SCAN run on alpha-chromium (remark: doubtful) finished: volume = 11.1 Å³ per atom [experimental value: volume = 11.99 Å³/atom (diffraction)]
DFT-PBEsol run on β-lithium antimonide finished: volume = 17.1 Å³ per atom [experimental value: volume = 17.64 Å³/atom (diffraction)]